Compound, Space group, System, expt., Theory, Remark, Ionization potential (IP) [eV]
C20H28N4NiO14, P-1, "(1-10) surface, ending in H over H2N (out of CH4ON), 2 C (out of C4H), C2H (out of C4H), CH2O (out of CH4ON), HO and N, from the bulk band edges", -, HSE06 hybrid DFT, -, 5.90
TlAl(SO4)2, P-3m1, "(01-12) surface, ending in O over O, S, 2 O, O, TlAl, O and S, from the bulk band edges", -, HSE06 hybrid DFT, -, 8.57
hexagonal Ba(ClO₄)₂·3H₂O(10-12), P6₃/m, "outermost layer O (out of OH₂), subsurface OH (out of ClO₃H), ClO₂ (out of ClO₃H), O, 2 O, 2 H (out of OH₂) and Cl, from the bulk band edges", -, r2SCAN meta-GGA, -, 8.49
monoclinic Rb₄P₂S₆·6H₂O(100), P2₁/c, "outermost layer half a layer of H, subsurface H, O, H, O, H, half a layer of H and Rb, from the bulk band edges", -, r2SCAN meta-GGA, -, 4.52
rhombohedral CdS(01-12), R3m, "outermost layer half a layer of S, subsurface Cd, from the bulk band edges", CdS (P63mc): ionisation energy = 7.26 eV (photoemission), r2SCAN+rVV10, -, 6.82
monoclinic ZnMnSi₂O₆(110), C2/c, "outermost layer O, subsurface Mn, from the bulk band edges", -, r2SCAN+U, -, 6.42
HgZn3Se4, Pmn21, "(110) surface, ending in HgSe over ZnSe, from the bulk band edges", -, HSE06 hybrid DFT, -, 6.04
alpha-Sr₂P₂O₇(001), -, "outermost layer O (out of 3 O), subsurface P, O, 2 O (out of 3 O) and Sr, from the bulk band edges", -, HSE06 hybrid DFT, -, 9.53
monoclinic Ca₂CoWO₆(001), P2₁/c, "outermost layer Ca₂O₂, subsurface 2 O, from the bulk band edges", -, HSE06 hybrid DFT, -, 4.75
monoclinic Ca₂SnO₂S₂(20-1), C2/m, "outermost layer Ca, subsurface O, from the bulk band edges", -, HSE06 hybrid DFT, -, 5.35
monoclinic Cu₆Zn₃Sn₃Se₄S₈(010), Cm, "outermost layer Cu₂S₂ (out of Cu₆S₆), subsurface Zn₃Sn₃Se₄S₂, from the bulk band edges", -, r2SCAN meta-GGA, -, 5.34
trigonal CaIr₂P₂(0001), P3₂21, "outermost layer half a layer of Ir, subsurface P, from the bulk band edges", -, HSE06 hybrid DFT, -, 4.41
rhombohedral NaInO₂(0001), R-3m, "outermost layer half a layer of Na, subsurface O, from the bulk band edges", -, HSE06 hybrid DFT, -, 3.24
monoclinic NdP₅(110), P2₁/m, "outermost layer P, subsurface P and P, from the bulk band edges", -, r2SCAN meta-GGA, 4f levels left out, 5.17
Sr5As3H, P63/mcm, "(0001) surface, ending in half a plane of Sr2H over Sr3As3, from the bulk band edges", -, HSE06 hybrid DFT, -, 2.35
rhombohedral In₂S₃(0001), R-3c, "outermost layer In, subsurface 3 S, from the bulk band edges", -, r2SCAN meta-GGA, -, 6.89
tetragonal ordered CuGa₀.₅Al₀.₅Te₂(101), I-42m, "outermost layer half a layer of Ga, subsurface Te, from the bulk band edges", -, r2SCAN+rVV10, -, 5.09
wadsleyite (Mg2SiO4), Imma, "(010) surface, ending in half a plane of Mg over O, from the bulk band edges", -, HSE06 hybrid DFT, -, 6.69
SrTa4O11, P6322, "(10-12) surface, ending in O over Ta2O, O and 5 O, from the bulk band edges", -, HSE06 hybrid DFT, -, 7.88
10H-SiC(10-10), P3m1, "outermost layer Si₂C₂ (out of Si₃C₃), subsurface Si₄C₄, from the bulk band edges", "SiC (cubic, F-43m): ionisation energy = 7 eV (photoemission threshold)", r2SCAN meta-GGA, -, 5.85
O3-NaCrO₂(10-14), -, "outermost layer O, subsurface NaCr, from the bulk band edges", -, HSE06 hybrid DFT, -, 5.08
tetragonal In₂TeS₂(001), I4₁md, "outermost layer half a layer of In, subsurface Te, from the bulk band edges", -, r2SCAN+rVV10, -, 5.54
trigonal BaMgNiF₆(10-10), P-31c, "outermost layer half a layer of Ba₂F₄, subsurface MgNi, from the bulk band edges", -, r2SCAN+U, -, 6.97
Ga2SnO4, Ama2, "(010) surface, ending in 2 Ga over 3 O, from the bulk band edges", -, HSE06 hybrid DFT, -, 6.81